| Formula | Space group | Case | measured | Method | Remark | Result |
|---|---|---|---|---|---|---|
| HfSTe | - | ultrathin sheet, in the MoSTe lattice | - | DFT (PBE) | - | density of states within about 0.2 eV of the Fermi level 1.081 states/eV per atom |
| RuNi3Ge3Si | Pm | +2.4% biaxial strain in the (001) plane, other dimensions held | - | DFT (PBE) | - | density of states within about 0.2 eV of the Fermi level 0.350 states/eV per atom; energy relative to the unstrained cell 16.24 meV/atom; mean in-plane stress, positive in tension 7.506 GPa |
| MgO₄W | I4₁/amd, tetragonal | - | MgO4W (P2/c): formation enthalpy = -1516 kJ/mol (298 K) | DFT (r2SCAN) | - | formation energy -2.5 eV/atom |
| cubic BaO₃Pb | - | - | - | PET-OMat-S (machine-learned potential) | - | bulk modulus 101 GPa |
| β′-AgZn | - | under uniaxial strain of +1.5% in the [110] direction | - | DFT (PBE) | - | density of states within about 0.2 eV of the Fermi level 0.254 states/eV per atom; mean Fermi velocity 13.98 10⁵ m/s |
| InGa3TeSe3 | P3m1 | - | - | r²SCAN+rVV10 | - | bulk modulus 29 GPa |
| ordered Ba₀.₅Sr₀.₅TiO₃ | Amm2, orthorhombic | - | - | DFT (PBEsol) | - | lowest optical phonon at the zone centre (negative if imaginary) -47.92 cm⁻¹ |
| Al₃B₅N₈ | Pmm2, orthorhombic | under an applied pressure of 3 GPa | - | HSE06@PBE | - | theoretical band gap 4.3 eV |
| ordered Mg₀.₂₅Zn₀.₇₅S₀.₅Te₀.₅ | P3m1, trigonal | - | - | DFT (PBE) | without LO-TO splitting | highest zone-center phonon frequency 336 cm-1 |
| Cd3SeTe2 | Imm2 | - | - | PBEsol+D3(BJ) | - | mean electron effective mass 0.05 m_e |
| Co₂Zr | Fd3̄m, cubic | in the TiCo₂ lattice | - | WC | - | density of states at the Fermi level 1.069 states/eV per atom |
| ordered Al₀.₅In₀.₅N | R3m, rhombohedral | - | - | DFT (PBEsol) | - | formation energy -0.7 eV/atom |
| C₂Hf₃Mo₃N₄ | P3m1, trigonal | +1.5% biaxial strain parallel to (112̄0) | - | DFT-LDA | - | lattice constant a 2.995 Å; lattice constant c 17.20 Å; density 11.37 g/cm³; mean distance to the nearest neighbour 2.212 Å; shortest distance from C to its first shell of neighbours 2.174 Å; longest distance from C to its first shell of neighbours 2.322 Å |
| rock salt PbS | - | - | Poisson's ratio = 0.28 (galena, isotropic mean value for mineral), longitudinal speed of sound = 3460 m/s (NaCl type), transverse speed of sound = 1900 m/s (300 K, ultrasonic pulse-echo), Debye temperature = 227 K (cubic, single crystal) | DFT (PBEsol) | - | Poisson's ratio (Hill average) 0.268; longitudinal speed of sound in a polycrystal 3.685 km/s; transverse speed of sound in a polycrystal 2.076 km/s; elastic Debye temperature 232.8 K |
| C₃GeSn₄ | R3m, rhombohedral | +1.6% biaxial strain parallel to (0001) | - | DFT-LDA | - | volume 18 Å³/atom |
| ordered Mg₀.₅Zn₀.₅S₀.₅Se₀.₅ | P3m1, trigonal | +2% biaxial strain parallel to (0001) | - | DFT (PBE) | - | lattice constant a 4.114 Å; lattice constant c 6.550 Å; density 3.472 g/cm³; mean distance to the nearest neighbour 2.473 Å; shortest distance from S to its first shell of neighbours 2.469 Å; longest distance from S to its first shell of neighbours 2.471 Å |
| GeSi7 | R3m | -1% biaxial strain in the (0001) plane | - | GFN1-xTB (tight binding) | - | volume 22 Å³/atom |
| BiCa₆N₂Sn | Fm3̄m, cubic | - | - | DFT (r2SCAN) | without LO-TO splitting | highest zone-center phonon frequency 397 cm-1 |
| cuprite Cu₂O | - | under uniaxial strain of +1% in the [110] direction | unstrained Cu2O (cuprite, Pn-3m): electron mass = 0.99 m_e (polaron mass, before polaron correction) | DFT (PBEsol) | - | mean electron effective mass 0.94 m_e |
| CoNiAl2 | Pmc21 | - | - | DFT (PBEsol) | - | lattice constant a 4.021 Å; lattice constant b 4.925 Å; lattice constant c 4.786 Å; density 6.013 g/cm³; mean distance to the nearest neighbour 2.417 Å |
| N₇TiZr₆ | R3̄m, rhombohedral | - | - | DFT-LDA | - | formation energy -2.2 eV/atom |
| In3N2As | P3m1 | - | - | DFT (PBE) | - | density of states within about 0.2 eV of the Fermi level 0.166 states/eV per atom |
| rhombohedral CsGeBr3 | R3m | - | - | DFT-LDA | - | theoretical band gap 0.3 eV |
| LiO₂V | I4₁/amd, tetragonal | under uniaxial strain of -2.4% in the [110] direction | - | DFT (PBE) | - | volume 9 Å³/atom |
| SnGeSi2O8 | Immm | at 9 GPa | - | DFT (PBEsol) | without LO-TO splitting | highest zone-center phonon frequency 923 cm-1 |
| GeSi₉VW₄ | I4mm, tetragonal | - | - | MACE-MPA-0 (machine-learned potential) | - | bulk modulus 264 GPa |
| h-BN | - | - | BN (hexagonal layered, P63/mmc): smallest direct gap = 6.36 eV (film, 300 K, photocurrent excitation spectroscopy) | DFT-LDA | - | theoretical smallest direct gap 3.385 eV |
| ordered W₀.₅Mo₀.₅Se₂ | P6̄m2, hexagonal | +1.5% biaxial strain parallel to (0001) | - | GFN1-xTB (tight binding) | - | lowest optical phonon at the zone centre (negative if imaginary) 18.55 cm⁻¹ |
| C₂MoSi | P4̄m2, tetragonal | - | - | DFT (PBE) | - | density 5.179 g/cm³; mean distance to the nearest neighbour 1.949 Å; lattice constant a 3.143 Å; lattice constant c 4.805 Å; mean distance from the Mo site to its 4 nearest neighbours 2.041 Å |
| tetragonal BaO₃Ti | P4mm, tetragonal | - | volume = 12.85 Å³/atom (diffraction) | DFT (PBE) | - | volume 13 Å³/atom |
| CrCsLiO₄ | F4̄3m, cubic | +1.5% biaxial strain parallel to (111) | - | PET-MAD-S 1.6 (machine-learned potential) | without LO-TO splitting | highest zone-center phonon frequency 920 cm-1 |
| NiSi₂ | Fm3̄m, cubic | +3% biaxial strain parallel to (110) | - | DFT (PBE) | - | density of states within about 0.2 eV of the Fermi level 0.317 states/eV per atom; mean Fermi velocity 6.358 10⁵ m/s |